Calculated properties

PET-MAD-S 1.6 (machine-learned potential) predicts that B3 AlAs ([111] axis strained uniaxially by +1.5%) has a strain energy of 2.009 meV/atom and a uniaxial normal stress (compression negative) of 1.863 GPa.

PET-MAD-S 1.6 (machine-learned potential) predicts that CaC2 (No. 139) has a volume of 16.2 Å³/atom. Experiment gives CaC2 (P-1) a volume of 16.32 Å³/atom (diffraction).

PBEsol predicts that phase III KNO3 (at a pressure of 4 GPa) has a min. optical phonon freq. at Γ (imag. as negative) of 144.3 cm^-1.

PET-MAD-S 1.6 (machine-learned potential) gives hexagonal NbB2 ([11-20] axis strained uniaxially by -1%) a volume of 9.3 Å³/atom.

PBE gives Sr2PbO3 (No. 71) (remark: doubtful: it includes the strain energy of another functional's geometry) an E_f of -1.95 eV per atom.

PBEsol predicts that zincblende BP has a volume of 11.5 Å³/atom. Experimentally, it has a volume of 11.77 Å³/atom (diffraction).

PBE predicts that zinc-blende BeSe (F-43m) has an average electron effective mass of 0.35 mₑ.

PBEsol gives hcp Zn (under biaxial strain of +3% in the (11-20) plane) an a of 2.645 Å, a density of 7.247 g/cm^3 and an average nearest-neighbour interatomic distance of 2.569 Å. Measurements on unstrained Zn (hcp, P63/mmc) find a = 2.66, c = 4.937 Å and a density of 7.1 g/cm³ (298 K).

r2SCAN gives NbZrN2 (No. 187) an intrinsic resistivity at 300 K of 33.9 uOhm cm.

PBE predicts that B2 CoAl (Pm-3m) has a mean density of states in a window of roughly ±0.2 eV centred on EF of 0.446 states/eV per atom, an orientationally averaged unscreened plasma frequency of 3.978 eV and a ρ × λ (directional average) of 17.10 10⁻¹⁶ Ω m².

PBEsol predicts that Hg2SSe (P3m1) (on the lattice of Cd2SSe) has an average nearest-neighbour interatomic distance of 2.554 Å and a ⟨dNN⟩ (Hg site, 4-fold coordination) of 2.583 Å.

PBEsol gives elpasolite Cs2NaYF6 (No. 225) (remark: without LO-TO splitting) a highest-frequency Γ mode without LO–TO splitting of 470 cm^-1. Experimentally, it has a highest zone-centre phonon of 468 cm⁻¹.